First-principles data

Within DFT-PBEsol, InGa3Al4N8 (space group P3m1) is found to have a cell volume per atom of 11 Å3/atom.

CuMo₇ (space group P4/mmm, no. 123) was studied in DFT-PBEsol, where its cell volume per atom equals 15 Å3/atom.

Within DFT-r2SCAN, Co₂Sc₂Zr₃ (space group C2/m, no. 12) (at 4.5 gigapascals) is found to have a longest Zr bond length in the first coordination shell of 2.734 Å and a ΔV/V of -4.265 %.

Within DFT-HSE06, Br₃CsYb (space group Pm3̄m, no. 221) (remark: doubtful: two programs disagree under PBEsol; 4f levels left out) is found to have a calculated direct band gap of 5.827 eV.

Within DFT (LDA), CoGeIrV (space group P4mm, no. 99) is found to have a DOS near EF (about ±0.2 eV) of 1.361 states/eV per atom and a ⟨vF⟩ of 1.916 10⁵ m/s.

Within DFT-r2SCAN, Si₅Sn₇ (space group Pm, no. 6) is found to have a density ρ of 4.796 g cm⁻³, an average nearest-neighbor distance of 2.544 Å, a lattice constant a of 6.021 Å, a lattice parameter b of 4.279 Å, a c-axis lattice parameter of 13.05 Å and a conventional unit-cell parameter β of 90.02 degrees.

montroydite (HgO) (space group Pnma) (-1.6% biaxial strain in the (010) plane) was studied in r2SCAN+D3(BJ), where its calculated direct band gap equals 1.889 eV.

Ag₆MgTa (space group P4/mmm, no. 123) was studied in BLYP, where its cell volume per atom equals 19 Å3/atom.

anorpiment (As2S3) (space group P-1) (at 2 GPa) was studied in DFT-r2SCAN, where its conduction-band effective mass equals 0.66 m_0.

F₂Fr₃H (space group P3̄m1, no. 164) was studied in PET-MAD-S 1.6+D3(BJ) (machine-learned potential), where its frequency of the lowest Γ-point optical mode (negative values denote imaginary frequencies) equals 30.72 cm-1.

D019 Co₃Mo (+0.5% (0001) biaxial strain) was studied in DFT-PBEsol, where its cell volume per atom equals 11 Å3/atom. In experiments on unstrained Co3Mo (P63/mmc), the volume is 11.69 Å³/atom (diffraction).

Gd₃Si₂ (space group P4/mbm, no. 127) was studied in DFT-PBEsol, where its bulk modulus equals 74 GPa.

Within DFT (LDA), Ca2PdCuP2 (space group P-6m2) is found to have a cell volume per atom of 18 Å3/atom.

PbS₂Sn (space group Amm2, no. 38) (at the lattice parameters of PbSnSe₂) was studied in DFT-HSE06, where its conduction-band effective mass equals 0.19 m_0.

Within DFT-PBEsol, Ag₃NbS₃Se (space group R3m, no. 160) is found to have a hole conductivity effective mass (directional harmonic mean) of 0.676 m_0, a G_Hill of 14.24 GPa, a Young's modulus E in the Hill approximation of 36.72 GPa, an elastic stiffness coefficient c11 of 48.36 GPa and an elastic stiffness coefficient c12 of 18.04 GPa.

Sc₃Si₂Zn₄ (space group P6̄2m, no. 189) was studied in AM05, where its cell volume per atom equals 16 Å3/atom.

CuF₄Na₂ (space group P2₁/c, no. 14) (under biaxial strain of +2.4% in the (010) plane, other dimensions fixed) was studied in DFT-HSE06, where its maximum site-projected spin moment equals 0.810 Bohr magnetons.

Within MACE-MPA-0 (machine-learned potential), N₂SU₂ (space group P3̄m1, no. 164) is found to have a formation energy per atom of -1.6 eV atom⁻¹.

Nb5IrGa2 (space group I4/mmm) was studied in DFT-PBEsol, where its calculated energy band gap equals 0.0 eV.

ScFe6Ge4 (space group R-3m) (spins parallel) was studied in DFT-HSE06, where its DOS near EF (about ±0.4 eV) equals 0.281 states/eV per atom, its spin polarization near EF equals -8.98 % and its maximum site-projected spin moment equals 2.906 Bohr magnetons.

Within DFT (LDA), WRuIr2O8 (space group Cmm2) (+3% uniaxial strain along [100], other dimensions held) is found to have a DOS near EF (about ±0.4 eV) of 0.533 states/eV per atom.

NiTiZn₅ (space group P4/mmm, no. 123) (under biaxial strain of +2.4% in the (001) plane, other dimensions fixed) was studied in WC, where its calculated energy band gap equals 0.0 eV.

ordered Sr₀.₅Ca₀.₅SnO₃ (space group P4/mmm, no. 123) was studied in SCAN+rVV10, where its formation energy per atom equals -2.5 eV atom⁻¹.

Mg₂SeTe₅Zn₄ (space group P3m1, no. 156) was studied in DFT-PBEsol, where its bulk modulus equals 46 GPa.

Within DFT-HSE06, MgO₃Ta (space group Cmcm, no. 63) is found to have a calculated energy band gap of 0.0 eV.

Cl₄P₃SbZn₄ (space group Cm, no. 8) was studied in PET-OMAD-S+D3(BJ) (machine-learned potential) (remark: without LO-TO splitting), where its highest Γ-point phonon frequency equals 469 cm-1.

Within DFT-r2SCAN, BeMg₃Te₄ (space group P4̄m2, no. 115) is found to have a calculated energy band gap of 2.8 eV.

Within DFT-HSE06, Ag₂HgSe₃SiTe (space group Cm, no. 8) (+0.75% (010) biaxial strain) is found to have a cell volume per atom of 28 Å3/atom.

Within DFT-PBEsol, Au₂Cd₃Pt (space group P4/mmm, no. 123) is found to have a cell volume per atom of 18 Å3/atom.

hexagonal GaInO₃ (space group P6₃/mmc, no. 194) (shear strain of +0.75% between the [11̄00] and [0001] directions) was studied in DFT-r2SCAN, where its E(ε) − E(0) equals 0.197 meV atom⁻¹ and its σ_shear equals 0.748 GPa.

Within r2SCAN+D4, C2H8N4O3 (space group P21/c) (at 2 GPa) (remark: doubtful) is found to have a conduction-band effective mass of 2.18 m_0.

Within DFT-PBEsol, ordered Mg₀.₄Cd₀.₆S₀.₆Te₀.₄ (space group R3m, no. 160) is found to have a calculated energy band gap of 0.1 eV.